Simulation summary

CdInPS (R3m) / DFT-r2SCAN / bulk modulus 64 GPa
Hg₂O₃V (C2/m) / DFT-r2SCAN / bulk modulus 38 GPa
BaGe (Cmcm) / DFT-r2SCAN / bulk modulus 32 GPa
CuLaO₃ (Pnma) / r2SCAN+U / bulk modulus 93 GPa
BF₇S (P23) / r2SCAN+rVV10 / bulk modulus 8 GPa
Al₃Au₄ (Im3̄m) / DFT-PBEsol / bulk modulus 131 GPa
Os15PdSi16 (R3) / DFT-r2SCAN / bulk modulus 207 GPa
Bi₇O₁₆Ta (P1̄) / DFT-r2SCAN / bulk modulus 62 GPa
AsTe₃Tl₃ (P2₁3) / r2SCAN+rVV10 / bulk modulus 22 GPa
AsIn₄P₃ (I4̄2m) / r2SCAN+rVV10 / bulk modulus 68 GPa
B₄Ir₃Sc (P6₃/m) / DFT-r2SCAN / bulk modulus 275 GPa
SrAg6Al4Ge2O12 (C2/m) / DFT-r2SCAN / bulk modulus 134 GPa
MnO₃Ti (R3c) / r2SCAN+U / bulk modulus 171 GPa [lab value: bulk modulus 158 GPa (LiNbO3 type, MnO3Ti II)]
Ag₃Ga₃O₁₂W₂ (Ia3̄d) / r2SCAN+U / bulk modulus 119 GPa
N₄SiSnZn₂ (Pmn2₁) / DFT-r2SCAN / bulk modulus 181 GPa
B₄DyMn (Pbam) / DFT-r2SCAN / bulk modulus 194 GPa
B₄SSc₂Ti (P6̄m2) / DFT-r2SCAN / bulk modulus 186 GPa
Mn₂MoSi₂V (P6̄2m) / DFT-r2SCAN / bulk modulus 165 GPa
La3Ga3Cr2O12 (Ia-3d) / r2SCAN+U / bulk modulus 162 GPa
Y3Cu3O8 (P21) / r2SCAN+U / bulk modulus 128 GPa
In₄STe₂ (P2/m) / r2SCAN+rVV10 / bulk modulus 31 GPa
chalcopyrite AgFeSe₂ (I4̄2d) / DFT-r2SCAN / bulk modulus 57 GPa
HfV4O12 (Pbcn) / DFT-r2SCAN / bulk modulus 6 GPa
BaBe₄Si₄Sr₃ (P3̄m1) / DFT-r2SCAN / bulk modulus 57 GPa
C₂ScTa (R3̄m) / DFT-r2SCAN / bulk modulus 244 GPa
rock-salt CrN (Fm-3m) / DFT-r2SCAN / bulk modulus 268 GPa [lab value: bulk modulus 257 GPa (powder, 300 K, synchrotron X-ray diffraction in a large-volume press)]
Co₄Ge₃Sb₆Se₃ (R3̄) / DFT-r2SCAN / bulk modulus 88 GPa
AsCd₂P (P2₁2₁2₁) / DFT-r2SCAN / bulk modulus 63 GPa
Ge₂I₂Te (R3̄m) / DFT-r2SCAN / bulk modulus 17 GPa
CeHf2O6 (P-31m) / DFT-r2SCAN / bulk modulus 170 GPa
AuCu₂NbTe₄ (P4̄2m) / r2SCAN+rVV10 / bulk modulus 37 GPa
Fe₁₅Si₉Ti₄V₄ (R3m) / DFT-r2SCAN / bulk modulus 258 GPa